{"compound": "monoclinic In3AlSb4", "space_group": "No. 10", "method": "r²SCAN", "density of states within about 0.4 eV of the Fermi energy [states/eV per atom]": 0.532}
{"compound": "rhombohedral CsTcCl6", "space_group": "No. 166", "method": "PET-MAD-S 1.6 (machine-learned potential)", "mean atomic volume [Å³ per atom]": 29.5}
{"compound": "Ta2W3Mo2", "space_group": "R-3m", "method": "HSE06", "bulk modulus K [GPa]": 284}
{"compound": "hexagonal TiNb2AlC2", "space_group": "No. 194", "method": "r²SCAN", "C33 [GPa]": 345.1, "C44 [GPa]": 155.1, "Hill-averaged Poisson ratio": 0.220, "polycrystalline P-wave velocity [km s⁻¹]": 8.006, "v_t (polycrystal) [km s⁻¹]": 4.799, "θ_D^el [K]": 671.0}
{"compound": "Co6NiTi2Si2", "space_group": "P3m1", "method": "SevenNet-l3i5 (machine-learned potential)", "mean atomic volume [Å³ per atom]": 12.0}
{"compound": "Zr6CO2", "space_group": "P-31m", "method": "HISS", "mean atomic volume [Å³ per atom]": 16.0}
{"compound": "orthorhombic Ga4AlAsP4", "space_group": "No. 44", "system": "under +6.75% shear between [100] and [010]", "method": "r²SCAN", "electron effective mass [m_e]": 0.32}
{"compound": "tetragonal Zr4TiMg5", "space_group": "No. 123", "system": "+2% (001) biaxial strain", "method": "AM05", "density of states within about 0.2 eV of the Fermi energy [states/eV per atom]": 0.718}
{"compound": "monoclinic MgBeHg4S6", "space_group": "No. 8", "method": "r²SCAN", "enthalpy of formation [eV/atom]": -0.59}
{"compound": "monoclinic InGa2AlAs4", "space_group": "No. 6", "system": "uniaxially strained by -0.75% along [100]", "method": "PBEsol", "remark": "doubtful: the gap is so narrow that the bands may be inverted", "electron effective mass [m_e]": 0.03}
{"compound": "monoclinic MoW5Ir4Ni2", "space_group": "No. 8", "system": "-1.2% (001) biaxial strain", "method": "HSE06", "theoretical band-gap energy [eV]": 0.00}
{"compound": "La2BiAs", "space_group": "P4/mmm", "method": "r2SCAN-L", "mean atomic volume [Å³ per atom]": 33.2}
{"compound": "monoclinic WSnPt2S8", "space_group": "No. 12", "method": "LDA", "density of states within about 0.4 eV of the Fermi energy [states/eV per atom]": 0.358}
{"compound": "tetragonal Li5PTe", "space_group": "No. 123", "method": "HSE06", "theoretical band-gap energy [eV]": 1.75}
{"compound": "monoclinic Sn3Se4", "space_group": "No. 14", "method": "r2SCAN+rVV10", "average distance from the Se site to its 3 nearest neighbors [angstrom]": 2.788}
{"compound": "YbMn2Ge2", "space_group": "I4/mmm", "system": "-0.8% biaxial strain in the (001) plane", "method": "r²SCAN", "remark": "not the ground state; 4f levels left out", "theoretical band-gap energy [eV]": 0.00}
{"compound": "LiCN", "space_group": "Pmmn", "method": "MACE-MPA-0 (machine-learned potential)", "mean atomic volume [Å³ per atom]": 11.3, "experiment": "LiCN (Pnma): volume = 17.69 Å³/atom (diffraction)"}
{"compound": "C5FeO5", "space_group": "C2/c", "system": "at 1.5 GPa", "method": "r2SCAN+rVV10", "remark": "doubtful", "directionally averaged hole effective mass (harmonic mean) [m_e]": 5.462}
{"compound": "TiW2Mn", "space_group": "P4/nmm", "system": "+2.4% biaxial strain in the (001) plane", "method": "vdW-DF", "theoretical band-gap energy [eV]": 0.00}
{"compound": "tetragonal Nb8Au", "space_group": "No. 139", "system": "+1% (001) biaxial strain", "method": "r²SCAN", "mean atomic volume [Å³ per atom]": 18.1}
{"compound": "orthorhombic Ag2SbOF5", "space_group": "No. 44", "method": "SOGGA", "mean atomic volume [Å³ per atom]": 18.7}
{"compound": "orthorhombic AlIn2Sb3", "space_group": "No. 44", "system": "uniaxially strained by -2% along [100]", "method": "HSE06", "theoretical band-gap energy [eV]": 0.00}
{"compound": "tetragonal BeCdGeO4", "space_group": "No. 82", "method": "HSE06", "bulk modulus K [GPa]": 109}
{"compound": "rhombohedral HgCd2S2Se", "space_group": "No. 160", "system": "at the lattice parameters of HgZn2S2Se", "method": "SCAN0", "theoretical minimum direct energy gap [eV]": 2.026}